PET-MAD-S 1.6 (machine-learned potential) gives WReO6 [P4/mmm] a lowest q = 0 optical phonon frequency ν_opt (minus sign if imaginary) of -58.40 cm-1.
GGA-PBEsol predicts that ZrAg5Sn2 [Pmm2] (-2% biaxial strain in the (100) plane) has a mean atomic volume of 18.4 Å³/atom.
PET-OMat-S (machine-learned potential) gives La2NiGaSb4 [P-4m2] a lowest q = 0 optical phonon frequency ν_opt (minus sign if imaginary) of -36.50 cm-1.
MACE-MPA-0 (machine-learned potential) predicts that Ba3ZrPb2O9 [P4/mmm] has a lowest q = 0 optical phonon frequency ν_opt (minus sign if imaginary) of 48.31 cm-1.
GGA-PBEsol predicts that AlFeO3 [R3c] (remark: not the ground state) has a mean atomic volume of 9.3 Å³/atom. In the lab, AlFeO3 (Pna21) shows a volume of 9.85 Å³/atom (298 K, diffraction).
r²SCAN predicts that LiAlCo4Se8 [F-43m] has a c44 of 51.60 GPa, a Voigt-Reuss-Hill Poisson ratio ν_VRH of 0.284, a longitudinal acoustic velocity (polycrystalline average) of 4.897 km/s, a S-wave velocity of the polycrystalline material of 2.691 km/s and a Debye temperature (elastic) of 336.6 K.
DFT-LDA gives NbW3Se8 [P-6m2] a computed energy gap of 0.00 eV.
SevenNet-0 (machine-learned potential) gives ZrHfSi4 [C2/m] (remark: without LO-TO splitting) a highest phonon wavenumber at q = 0 (without LO–TO splitting) of 404 cm-1.
GGA-PBEsol gives TaSnPtS6 [P3m1] (at 3 GPa) a computed energy gap of 0.00 eV.
GLLB-SC predicts that sinoite (Si2N2O) (-1.2% uniaxial strain along [100]) has a mh* (harmonic average over directions) of 3.114 mₑ.
HSE06@PBE predicts that MoSSe [P63mc] (remark: doubtful: the k-points may have missed a band edge, or a crossing of bands) has a computed energy gap of 1.12 eV. When MoSSe (P3m1) is measured, the band gap is 1.96 eV (film, 1 layer, 13 K, scanning tunnelling spectroscopy).
GGA-PBEsol predicts that TaNiSi [F-43m] has an E_form of -0.38 eV atom⁻¹.
r²SCAN predicts that a freestanding sheet of ordered CuGaS0.5Se1.5 (remark: doubtful) has an E_vac − E_VBM of 5.40 eV.
GGA-PBEsol predicts that NaLiS2 [P3m1] (+1.5% biaxial strain in the (0001) plane, other dimensions held) has a CBM effective mass of 0.52 mₑ.
SevenNet-l3i5 (machine-learned potential) predicts that TiIrCoNi [Pmmm] (remark: without LO-TO splitting) has a highest phonon wavenumber at q = 0 (without LO–TO splitting) of 241 cm-1.
PW91+SOC predicts that fcc Ir [Fm-3m] has a D(E) averaged from about 0.2 eV below to about 0.2 eV above EF of 0.908 states/eV per atom and an average vF of 7.452 10⁵ m/s.